{"formula": "Na₂LiPSe₄", "sg": "No. 82", "xc": "r²SCAN+D3(BJ)", "calculated lowest direct bandgap [eV]": 1.850}
{"formula": "InAlPSb (11-20)", "sg": "No. 160", "case": "6.3 Å film", "xc": "HSEsol+SOC", "calculated lowest direct bandgap [eV]": 0.809}
{"formula": "MgCd₂O₃ (0 1 0)", "sg": "No. 9", "case": "10.4 Å film", "xc": "HISS", "calculated lowest direct bandgap [eV]": 3.185}
{"formula": "K₂HfH₆ (10-10)", "sg": "No. 189", "case": "10.9 Å film", "xc": "DFT-PBEsol", "calculated lowest direct bandgap [eV]": 3.333}
{"formula": "K₂CuCoH₆ (11-20)", "sg": "No. 164", "case": "5.6 Å film", "xc": "DFT (LDA)", "calculated lowest direct bandgap [eV]": 1.484}
{"formula": "Ca3TaN3", "sg": "Cmcm", "case": "(001) surface, 7.6 Å film", "xc": "DFT-HSE06", "calculated lowest direct bandgap [eV]": 0.513}
{"formula": "RbMgAgTe₂ (1 0 0)", "sg": "No. 119", "case": "13.4 Å film", "xc": "DFT-HSE06", "remark": "doubtful: the cells may differ in a second way, such as a distortion that only some of them made, so their differences needn't come from the stated change", "calculated lowest direct bandgap [eV]": 2.255}
{"formula": "Na₂TlPO₄", "sg": "No. 121", "xc": "DFT-HSE06", "calculated lowest direct bandgap [eV]": 4.745}
{"formula": "Cd₅ZnTe₆ (10-10)", "sg": "No. 157", "case": "13.6 Å film", "xc": "HSEsol", "calculated lowest direct bandgap [eV]": 2.095}
{"formula": "K₂SCl₆", "sg": "No. 12", "xc": "DFT-HSE06", "calculated lowest direct bandgap [eV]": 3.159}
{"formula": "BaCu₂Se₂ (11-20)", "sg": "No. 164", "case": "10.4 Å film", "xc": "MS-B86bl", "calculated lowest direct bandgap [eV]": 1.027, "expt.": "bulk BaCu2Se2 (Pnma): band gap = 1.63 eV (diffuse reflectance)"}
{"formula": "ScAlTa₂O₈ (1 0 0)", "sg": "No. 65", "case": "9.7 Å film", "xc": "HSEsol", "calculated lowest direct bandgap [eV]": 1.520}
{"formula": "LiTlSe₂ (1 1 0)", "sg": "No. 122", "case": "6.3 Å film", "xc": "DFT-HSE06", "calculated lowest direct bandgap [eV]": 2.137}
{"formula": "Rb₂PtAs₂ (1 0 0)", "sg": "No. 63", "case": "6.6 Å film", "xc": "HISS", "calculated lowest direct bandgap [eV]": 1.308}
{"formula": "ZnTe (zinc telluride)", "sg": "No. 181", "case": "(11-20) facet, 7.1 Å film", "xc": "HISS", "calculated lowest direct bandgap [eV]": 1.550, "expt.": "bulk ZnTe (F-43m): band gap = 2.26 eV (298 K)"}
{"formula": "ZnPbF₆", "sg": "No. 148", "xc": "DFT-PBEsol", "calculated lowest direct bandgap [eV]": 1.943}
{"formula": "chalcopyrite CuGaSe2", "sg": "I-42d", "case": "(110) surface, 5.9 Å film", "xc": "HSEsol", "calculated lowest direct bandgap [eV]": 1.763, "expt.": "bulk CuGaSe2 (I-42d): band gap = 1.7 eV (experimental value quoted from Samanta)"}
{"formula": "IrAsTe (0 1 0)", "sg": "No. 29", "case": "6.2 Å film", "xc": "DFT-HSE06", "calculated lowest direct bandgap [eV]": 1.490}
{"formula": "Mg2ZnO3", "sg": "Ama2", "case": "(010) surface, 7.9 Å film", "xc": "DFT-HSE06", "calculated lowest direct bandgap [eV]": 3.927}
{"formula": "Rb2KRhF6", "sg": "Fm-3m", "case": "(110) surface, 6.3 Å film", "xc": "DFT-HSE06", "calculated lowest direct bandgap [eV]": 4.444}
{"formula": "MgHg₄Se₅ (1 0 0)", "sg": "No. 119", "case": "8.7 Å film", "xc": "DFT-PBEsol", "calculated lowest direct bandgap [eV]": 0.736}
{"formula": "NbVO₅ (0 1 0)", "sg": "No. 11", "case": "7.4 Å film", "xc": "HISS", "calculated lowest direct bandgap [eV]": 4.313}
{"formula": "KTlS", "sg": "No. 11", "xc": "DFT-HSE06", "calculated lowest direct bandgap [eV]": 2.458, "hole effective mass (harmonic mean over directions) [m₀]": 0.964}
{"formula": "Al5PAsSb3", "sg": "Imm2", "case": "(010) surface, 6.3 Å film", "xc": "HSE12", "calculated lowest direct bandgap [eV]": 1.029}